Simulation summary

Q: What does LAK give for the (100) face of S₃SeTeZn₅ (space group No. 44) (7.9 Å film)?
A: The calculated electronic band gap is 2.10 eV.

Task: estimate the revPBE result for B1 calcium telluride.
Answer: calculated electronic band gap 1.49 eV
In experiments on it, the optical gap is 4.1 eV.